DFT results

* orthorhombic ordered Cd0.5Zn0.5Te (Pmm2, #25), biaxially strained by +1% in the (001) plane: PBE0@PBE theoretical lowest direct bandgap 2.166 eV
* L12 Fe3Ge: PW91 density of states N(E) averaged over approximately EF ± 0.2 eV 0.731 states/eV per atom, Fermi-surface average of vF 2.545 10⁵ m/s, DOS spin polarization near EF -53.65 %, largest local spin magnetic moment μ_spin 2.158 Bohr magnetons; vs lab value: ordered moment = 2.2 μB (for Fe, magnetization and Mossbauer spectroscopy)
* monoclinic ordered BeHf0.25Ti0.75Si (P2/m, #10): DFT (PBEsol) a 6.355 Å, b-axis lattice constant 3.665 Å, unit-cell edge length c 6.586 Å, density 5.093 g/cm3, mean NN distance 2.295 Å, β (conventional cell) 90.00 deg
* trigonal WNb3S7Se (P3m1, #156), P = 6 GPa: rev-vdW-DF2 (remark: doubtful) density of states N(E) averaged over approximately EF ± 0.4 eV 0.531 states/eV per atom
* M'-type yttrium orthotantalate, biaxially strained by +1% in the (010) plane: DFT (PBE) a 5.196 Å, b-axis lattice constant 5.477 Å, unit-cell edge length c 5.386 Å, density 7.279 g/cm3, mean NN distance 1.995 Å, minimum distance from Y to its nearest neighbors 2.316 Å; vs lab value: YTaO4 (M' monoclinic, P2/c): a = 5.295, b = 5.46, c = 5.108 Å (300 K, P2/a setting, powder XRD, on the paper's own axes), density = 7.55 g/cm³ (lightly doped phosphor)
* monoclinic ordered AlP0.5As0.25Sb0.25 (Pm, #6): PET-OMat-S+D3(BJ) (machine-learned potential) (remark: without LO-TO splitting) ω_max(Γ) 423 cm^-1
* orthorhombic ordered Mg0.5Cd0.5F2 (Cmmm, #65), biaxially strained by -1.5% in the (010) plane: PET-OMAD-S (machine-learned potential) volume 12.8 Å³/atom
* tetragonal TiW4Ru5 (P4/mmm, #123), biaxially strained by +2.4% in the (001) plane: DFT (r2SCAN) (remark: doubtful) ΔE vs. the undeformed cell 21.42 meV per atom
* tetragonal Cs2ZrF4Br2 (P4/mmm, #123), +1% [001] uniaxial strain: DFT (PBE) volume 28.2 Å³/atom
* monoclinic ordered CsPbCl1.5Br1.5 (Cm, #8), biaxially strained by -0.8% in the (100) plane: DFT (PBEsol) orientationally averaged effective hole mass (harmonic average) 0.169 m₀
* C1b MnPtSb: DFT (PBE) (remark: without LO-TO splitting) ω_max(Γ) 164 cm^-1
* tetragonal Na3AuCl4 (I4/mmm, #139): DFT (PBE) (remark: doubtful: the gap is so narrow that the bands may be inverted) orientationally averaged effective hole mass (harmonic average) 0.603 m₀
* trigonal CoZnOSe (P3m1, #156): DFT (PBEsol) lowest optical-branch frequency at the BZ center (negative for an imaginary mode) 39.61 cm^-1
* orthorhombic ordered YSc0.5In0.5N2 (Cmme, #67): DFT (r2SCAN) formation energy per atom -1.50 eV atom⁻¹
* rutile titanium(IV) oxide (P42/mnm, #136), biaxially strained by +2.25% in the (001) plane: WC theoretical energy band gap 1.85 eV; vs lab value: unstrained TiO2 (rutile, P42/mnm): band gap = 3.1 eV (bulk)
* hexagonal NdFeNi4 (P-6m2, #187), P = 8 GPa: DFT (PBEsol) ΔV/V0 -4.748 %
* orthorhombic MgZn2Se3 (Pmm2, #25): DFT (r2SCAN) volume 23.9 Å³/atom
* tetragonal CsO2 (I4/mmm), +2% biaxial strain in the (001) plane, other dimensions held: SevenNet-l3i5 (machine-learned potential) (remark: without LO-TO splitting) ω_max(Γ) 1108 cm^-1; vs lab value: unstrained CsO2 (I4/mmm): highest zone-centre phonon = 1137 cm⁻¹ (300 K, Raman)
* tetragonal SrCa2F6 (I4/mmm, #139), biaxially strained by +2% in the (001) plane: DFT (PBE) a 4.053 Å, unit-cell edge length c 16.77 Å, density 3.397 g/cm3, mean NN distance 2.446 Å, minimum distance from F to its nearest neighbors 2.435 Å, distance from F to its farthest first-shell neighbor 2.967 Å
* cubic tribarium tungstate (Fm-3m, #225): DFT (PBEsol) volume 17.0 Å³/atom
* monoclinic Ag5Ti2F13 (C2/m, #12), biaxially strained by +1% in the (001) plane: RPBE (remark: doubtful) average electron effective mass 2.98 m₀
* SrPd2As2 (I4/mmm), at 8 GPa: TPSS volume 18.5 Å³/atom
* hexagonal Ge3Hf3N8 (P-6, #174): PET-OMat-S (machine-learned potential) (remark: without LO-TO splitting) ω_max(Γ) 835 cm^-1
* rhombohedral PtNi4 (R-3m, #166): EAM (force field) volume 11.6 Å³/atom